Computed values

| formula | symmetry | case | lab value | functional | remark | result |
|---|---|---|---|---|---|---|
| rhombohedral Ge4MgTe5 | R-3m | (10-17) surface | - | r²SCAN+rVV10 | perhaps lowered by a distortion | γ_surf 0.39 J m⁻² |
| tetragonal lanthanum zinc silicide (LaZn2Si2) | I4/mmm | - | - | phonons alone in r²SCAN, at 300 K | - | electron mean free path λ at 300 K (r2SCAN) 7.6 nm |
| ZnInPTe | R3m | - | - | r²SCANh | - | net magnetization 0.00 μB/atom |
| TaNbNi4Zn2 | P4/mmm | - | - | Meep, on r²SCAN | - | ER of the wire-grid polarizer (WGP) at 365 nm 43.3 dB; wire grid polarizer transmission (365 nm) 62 % |
| triclinic AlGaIn2SiTe4 | P1 | temperature: 600, bands: hse06, carriers: holes, doping: 19 | - | phonons at Γ and the response to a field (r²SCAN+rVV10) | - | ε_s (AMSET input) 12.1; effective polar optical phonon energy 22 meV |
| cubic Ta-Re-Mn compound TaRe2Mn | Fm-3m | - | - | DFT-r2SCAN | - | bulk modulus 251 GPa |
| GeO2 | C2/c | temperature: 300 | GeO2 (P42/mnm): thermal conductivity = 52.9 W/(m K) (film, 1100 nm, along c, 300 K, time-domain thermoreflectance) | Boltzmann equation in PET-MAD, on a structure that the potential relaxed and DFT didn't | - | orientationally averaged κ_ph at T = 300 K from the BTE with MLIP force constants 4.71 W m-1 K-1; phonon thermal conductivity in the direction of highest conductivity at 300 K from Boltzmann transport calculations with an ML potential 6.67 W m-1 K-1; MLIP-BTE phonon thermal conductivity at 300 K, minimised over all directions 3.24 W m-1 K-1; ratio of κ_L along the most conductive direction to that along the least conductive at 300 K (Boltzmann transport, ML interatomic potential) 2.06; mean phonon thermal conductivity κ_ph at 300 K for isotopically pure material (Boltzmann transport, machine-learned force field) 4.75 W m-1 K-1; phonon ⟨Γ/ω⟩ at 300 K (MLIP, BTE) 1.94 % |
| triclinic F10Si3 | P1 | - | - | DFT-r2SCAN | - | electronic part of the relative permittivity at the r²SCAN level 1.77 |
| orthorhombic AlF2O6V3 | Pmm2 | temperature: 300 | - | DFT-HSE06 | without scattering by spins | HSE06 BTE lattice thermal conductivity κ_L in the best-conducting direction at 300 K 33.91 W m-1 K-1; mean phonon thermal conductivity κ_ph at 300 K for isotopically pure material (Boltzmann transport, HSE06) 20.46 W m-1 K-1; κ_ph(300 K) along a from HSE06 Boltzmann transport calculations 22.18 W m-1 K-1; phononic thermal conductivity κ_ph parallel to the crystallographic b axis at 300 K from the BTE at the HSE06 level 33.91 W m-1 K-1; c-axis κ_l at T = 300 K obtained by solving the BTE at the HSE06 level 5.24 W m-1 K-1 |
| hexagonal Fe-Zn compound FeZn3 | P6_3/mmc | - | - | DFT-r2SCAN | - | volume 13.2 Å³ per atom |
| PdTe2 | P-3m1 | - | - | optB86b-vdW | - | exfoliation energy (E_exf) 45.6 meV/Å² |
| monoclinic magnesium mercury cadmium antimonide (Mg3HgCd2Sb12) | C2 | temperature: 600, bands: hse06, carriers: holes, doping: 19 | - | perturbation theory (r²SCAN) | - | high-frequency dielectric constant ε_∞ used in the AMSET calculation 16.2 |